Computed values

compound  symmetry  system  functional  remark  volume [Å³ per atom]  experiment
Al4Ga2AsP5  P3m1, No. 156  -  hybrid DFT (HSE06)  -  20.8  -
intermetallic Sc4ZrHg  P4/mmm, No. 123  -  r2SCAN+SOC  -  23.5  -
ordered Mg0.4Cd0.6Te  I-4m2, No. 119  -  BLYP  -  37.0  -
KCdCrBr6  P312  +1% biaxial strain in the (0001) plane  SevenNet-l3i5 (machine-learned potential)  -  34.9  -
intermetallic Ag7Co3  C2/m, No. 12  -  DFT (r2SCAN)  -  15.5  -
intermetallic U2Nb  P6/mmm, No. 191  -  DFT (PBEsol)  -  18.5  -
In2Au2S3Te  C2, No. 5  -  SG4  -  25.0  -
NaYbF3 (sodium ytterbium fluoride)  Pm-3m, No. 221  -  r2SCAN+rVV10  -  15.7  -
ordered InP0.2Sb0.8  Cmmm, No. 65  P = 3 GPa  CHGNet 0.3.0 (machine-learned potential)  doubtful: it relaxed to a cell whose proportions differ from the given one's by over 8%  25.3  -
intermetallic EuCa2Sn4  Immm, No. 71  -  DFT (r2SCAN)  -  30.9  -
intermetallic Sc5Ag4Cd  P4/mmm, No. 123  -  r2SCAN+SOC  -  20.3  -
In4BP3As2  Imm2, No. 44  -  DFT (r2SCAN)  -  23.4  -
SnGe2SeTe2  Cm, No. 8  ε_[010] = -1.5%, uniaxial  DFT (r2SCAN)  -  28.3  -
intermetallic Nb4Mo2Co7  R3m, No. 160  -  DFT (PBEsol)  -  12.9  -
In3Se4  R-3m  -  r2SCAN+D3(BJ)  -  25.2  -
Y3TaSe7 (yttrium tantalum selenide)  Cmcm, No. 63  -  DFT (r2SCAN)  -  26.6  -
MoTaS4 (molybdenum tantalum sulfide)  Pmmn, No. 59  -  HSE06+D3(BJ)  -  17.5  -
intermetallic TiNb2  Cmcm, No. 63  -  hybrid DFT (HSE06)  -  17.5  -
Ba3HfZr2As6 (barium hafnium zirconium arsenide)  C2/m, No. 12  -  r2SCAN+SOC  -  26.9  -
intermetallic MgY2Zn2Cd2  P-1, No. 2  P-1 site ordering, fraction of unlike pairs = 29%  PET-OMat-S (machine-learned potential)  -  22.6  -
Pb2ScTaO6 (lead scandium tantalum oxide)  Pmm2, No. 25  -  DFT (r2SCAN)  -  13.8  -
intermetallic Co2Ag3Al2  C2/m, No. 12  -1.6% (001) biaxial strain  DFT (PBEsol)  -  13.9  -
intermetallic Zn2Pt3  R-3m, No. 166  -  DFT (PBEsol)  -  14.5  -
intermetallic MgMnRu4Ga2  P4/mmm, No. 123  P4/mmm site ordering, fraction of unlike pairs = 33%  DFT (PBEsol)  -  13.4  -
MgMnPt2N (magnesium manganese platinum nitride)  P4/mmm, No. 123  -  DFT (PBEsol)  not the ground state  13.6  -
Ta3NbW2C3  P3m1  -  MACE-MPA-0 (machine-learned potential)  -  13.4  -
MnSe2 (manganese selenide)  P-3m1, No. 164  -  rev-vdW-DF2  -  19.9  MnSe2 (Pa-3): volume 22.02 Å³/atom (diffraction)
intermetallic YNiCuZn  R3m, No. 160  ε_[11-20] = -2%, uniaxial  DFT (PBEsol)  -  16.3  -
Sr2LaNbO6  C2/m  -  SevenNet-l3i5+D3(BJ) (machine-learned potential)  -  15.3  -
Tl2SbBi  P-4m2, No. 115  -  PET-OMat-S (machine-learned potential)  -  41.1  -
Cd2GeTe4  I-42m, No. 121  -  hybrid DFT (HSE06)  -  35.7  -
InMoN2 (indium molybdenum nitride)  R-3m, No. 166  -  PET-OMAD-S (machine-learned potential)  -  12.5  -